MgSe in R3m, -0.8% strain applied along the [1-100] axis | PET-MAD-S 1.6+D3(BJ) (machine-learned potential) | energy relative to the unstrained cell 0.273 meV/atom | uniaxial stress, positive in tension -0.398 GPa
YSO in Cmce | DFT (PBEsol) | bulk modulus 111 GPa
BaCuAlSi₂ in I-4m2, +1.6% strain applied along the [001] axis | r2SCAN meta-GGA | density of states within about 0.2 eV of the Fermi level 0.220 states/eV per atom | energy relative to the unstrained cell 1.612 meV/atom | uniaxial stress, positive in tension 1.485 GPa
ZrOTe in P4/nmm | r2SCAN meta-GGA | elastic constant C33 26.41 GPa | elastic constant C44 11.46 GPa | Poisson's ratio (Hill average) 0.226
Pt₄Au in I4/m | r2SCAN meta-GGA | formation energy 0.05 eV/atom
GaAl₃PBi₃ in Cm | DFT (PBEsol) | lowest optical phonon at the zone centre (negative if imaginary) 30.81 cm⁻¹
MnCo₂CuN in P4/mmm | HSE06 hybrid DFT | density of states within about 0.2 eV of the Fermi level 0.172 states/eV per atom | spin polarisation near the Fermi level -50.34 % | largest spin moment on one atom 3.605 μB
SiC in P-6m2, -1% strain applied along the [0001] axis | DFT-LDA | volume 12.9 Å³/atom [observed: unstrained SiC (R3m): volume 10.33 Å³/atom (diffraction)]
MnHfF₆ in P-1 | HISS (remark: doubtful) | volume 17.4 Å³/atom
Zn₃PdCu₄ in Im-3m | HSE06 hybrid DFT (remark: doubtful: the cell and its end members may not have kept one structure) | energy of mixing from PdCu and ZnCu in the Pm-3m structure -45.35 meV/atom
Ti₃V₃MoW₂Co₃ in Imm2 | DFT (PBEsol) | formation energy -0.16 eV/atom
InSbS in P21/m | DFT (PBEsol) | calculated smallest direct gap 1.029 eV